DFT results

Crystal	Symmetry	Case	Functional	Remark	Result	measured
Hf2In4Ga	P4/mbm	-	LDA	doubtful: it includes the strain energy of another functional's geometry	E$_{form}$ -0.25 eV atom⁻¹	-
trigonal CaScPt$_2$Ga$_2$	P-3m1, trigonal	substitutional Hf impurity at the Sc site, site fraction 1/6	HSE06	-	substitution energy E$_{sub}$ 0.33 eV	-
tetragonal TiCo$_2$Pt	P4$_2$/mmc, tetragonal	-	PBEsol	-	length of lattice vector a 3.666 angstrom; unit cell dimension c 7.385 angstrom	-
monoclinic Ga$_7$As$_2$Sb$_5$	Cm, monoclinic	neutral missing Sb atom (site 1 of 5), periodic cell with 42 atoms	r2SCAN	doubtful: a label or description may not fit the structure that was computed	average outward displacement of the defect's nearest neighbors -0.816 angstrom	-
rhombohedral TaS$_2$	R-3m, rhombohedral	-	SCAN+rVV10	-	atomic volume 19.8 Å³ per atom	TaS2 (Fmm2): volume 35.06 Å³/atom (diffraction)
hexagonal InAl$_2$C	P6$_3$/mmc, hexagonal	-	r2SCAN	-	single-crystal elastic constant C33 245.3 GPa; single-crystal elastic constant C44 30.23 GPa; polycrystalline Poisson's ratio ν (Hill average) 0.254; polycrystalline longitudinal elastic wave velocity v$_l$ 6.181 km/s; transverse elastic wave velocity in the polycrystal 3.551 km/s; θ$_D$ from elastic constants 478.7 K	-
tetragonal Sc$_7$BiO$_4$S$_8$	I4mm, tetragonal	-	LDA	-	average DOS within approximately ±0.4 eV of the Fermi level 0.181 states/eV per atom	-
monoclinic ScInGe$_2$O$_7$	C2, monoclinic	substitutional Ca impurity at the Sc site, site fraction 1/4	r2SCANh	-	calculated largest spacing between adjacent energy levels near the Fermi level 3.737 eV; calculated highest occupied to lowest unoccupied eigenvalue gap 0.333 eV; net μ$_{spin}$ per cell 1 Bohr magnetons; largest on-site spin moment 0.223 Bohr magnetons	-
HfCrCo	Amm2	neutral Hf vacancy (next to 5 Co, 7 Cr and 4 Hf), 36-atom cell	PBEsol	-	average DOS within approximately ±0.4 eV of the Fermi level 1.142 states/eV per atom	-
MgPd6Ag5	C2/m	neutral Pd vacancy (next to 6 Ag, 2 Mg and 4 Pd), 36-atom cell	rev-vdW-DF2	-	average DOS within approximately ±0.4 eV of the Fermi level 0.496 states/eV per atom	-
rhombohedral ThOI$_2$	R3m, rhombohedral	-	MACE-MPA-0+D3(BJ) (machine-learned potential)	-	frequency of the lowest Γ-point optical mode (negative values denote imaginary frequencies) 60.59 cm^-1	-
rhombohedral MgZn$_2$WO$_6$	R3, rhombohedral	neutral missing Zn atom (6-fold site), supercell size: 40 atoms, reference: pure elements	optB88-vdW	doubtful: it includes the strain energy of another functional's geometry	E$_f$ 5.05 eV	-
triclinic Sr$_2$Ga$_6$Al$_7$Si	P1, triclinic	middle dopant pair	r2SCAN+SOC	doubtful: it includes the strain energy of another functional's geometry	pair association energy (negative favors association) -0.105 eV	-
orthorhombic MgPb$_2$SSe$_2$	Imm2, orthorhombic	-	PBEsol	-	reciprocal of the direction-averaged inverse hole effective mass 0.210 m₀; G$_{Hill}$ 27.01 GPa; Hill-averaged Young's modulus 70.14 GPa; polycrystalline Poisson's ratio ν (Hill average) 0.298; polycrystalline longitudinal elastic wave velocity v$_l$ 3.665 km/s	-
hexagonal CoNb$_3$S$_6$	P6$_3$22, hexagonal	substitutional Sn impurity at the Nb site (site 1 of 2), site fraction 1/12	BEEF-vdW	doubtful: it includes the strain energy of another functional's geometry	substitution energy E$_{sub}$ 4.73 eV	-
2H-VS$_2$	P6$_3$/mmc, hexagonal	atomically thin sheet, 2L	r2SCAN+rVV10	-	magnetic moment 0.33 Bohr magnetons per atom	-